We ran vdW-DF-C09 on tetragonal Ba2SnGeF8 [#99] and found that its direction-averaged hole mass mh (harmonic mean) is 3.485 m0.
When Sc3In2N5 [I4/mmm] (+2.25% uniaxial strain along [001]) is calculated with PBE, the computed direct band gap is 0.596 eV.
We ran MACE-MPA-0 (machine-learned potential) on Pb2ZrSnO6 [P4/mmm] (remark: without LO-TO splitting) and found that its highest phonon wavenumber at q = 0 (without LO–TO splitting) is 710 1/cm.
We ran AM05 on monoclinic MgCd4O5 [#8] (at a pressure of 2.5 GPa) and found that its computed bandgap energy is 0.22 eV.
Experiment gives unstrained NiFe (alloy, Fm-3m) an ordered moment of 2.6 μB (for Fe, neutron diffuse scattering). When monoclinic NiFe [#12] (+1.6% strain along the [001] axis, no transverse cell relaxation) is calculated with PBE, the electronic density of states near the Fermi level (within about 0.2 eV) is 0.880 states/eV per atom, the average band velocity magnitude at EF is 3.016 10⁵ m/s, the spin polarization near the Fermi level is -63.50 %, the maximum spin magnetic moment on a single atom is 2.651 μ_B, the strain energy is 2.599 meV/atom and the uniaxial tensile stress (negative in compression) is 4.808 GPa.
Experimentally, ZrSiO4 (zircon, tetragonal, I41/amd) at ambient pressure has a highest zone-centre phonon of 1008 cm⁻¹ (Raman spectroscopy). We ran rigid-ion Morse (force field) on orthorhombic ZrSiO4 [#65] (at a pressure of 6 GPa) (remark: without LO-TO splitting) and found that its highest phonon wavenumber at q = 0 (without LO–TO splitting) is 1010 1/cm.
Experiment gives ZrSi (Cmcm) a volume of 17.49 Å³/atom (diffraction). We ran r2SCAN on ZrSi [Cmmm] and found that its mean atomic volume is 18.3 Å³ per atom.
We ran PW91 on trigonal Ta2NbMoCo8 [#156] and found that its electronic density of states near the Fermi level (within about 0.4 eV) is 1.500 states/eV per atom, its spin polarization near the Fermi level is -9.27 % and its maximum spin magnetic moment on a single atom is 0.937 μ_B.
When diamond-structure Pb [Fd-3m] is calculated with SevenNet-0 (machine-learned potential), the elastic stiffness coefficient c11 is 15.74 GPa, the elastic stiffness coefficient c12 is 11.71 GPa and the elastic stiffness coefficient c44 is -3.27 GPa.
When trigonal In3GaTe2Se2 [#156] is calculated with PBE+D3(BJ), the formation energy from the elements is -0.34 eV atom⁻¹.
When monoclinic GeSSe [#9] is calculated with PET-OMAD-S (machine-learned potential), the Hill-averaged shear modulus GH is 14.18 GPa, the Young's modulus E in the Hill approximation is 33.95 GPa, the isotropic Poisson ratio (VRH) is 0.197, the polycrystalline longitudinal sound velocity is 3.046 km/s, the transverse acoustic velocity vT in polycrystalline form is 1.871 km/s and the θD^el is 210.0 K.
In experiments on unstrained GaAs (zincblende, F-43m), the electron mass is 0.0665 m_e. We ran PBE+D4 on zinc-blende GaAs (ε_biax = -1% in the (110) plane) and found that its electron effective mass m* is 0.03 m0.
We ran SevenNet-0 (machine-learned potential) on monoclinic PdNi3Ag2Sn2 [#6] (remark: without LO-TO splitting) and found that its highest phonon wavenumber at q = 0 (without LO–TO splitting) is 208 1/cm.
We ran WC on trigonal HfAsI [#156] (under biaxial strain of +2% in the (0001) plane, other dimensions fixed) and found that its computed bandgap energy is 1.27 eV.
We ran mBJ on tetragonal GePbO2 [#99] (at a pressure of 3 GPa) and found that its computed bandgap energy is 1.00 eV.
We ran AM05 on Ge3S2Se [P-3m1] and found that its Hill-averaged shear modulus GH is 48.69 GPa, its Young's modulus E in the Hill approximation is 116.8 GPa, its elastic stiffness coefficient c11 is 129.1 GPa, its elastic stiffness coefficient c12 is 27.18 GPa, its elastic stiffness coefficient c13 is 41.55 GPa and its elastic stiffness coefficient c33 is 105.3 GPa.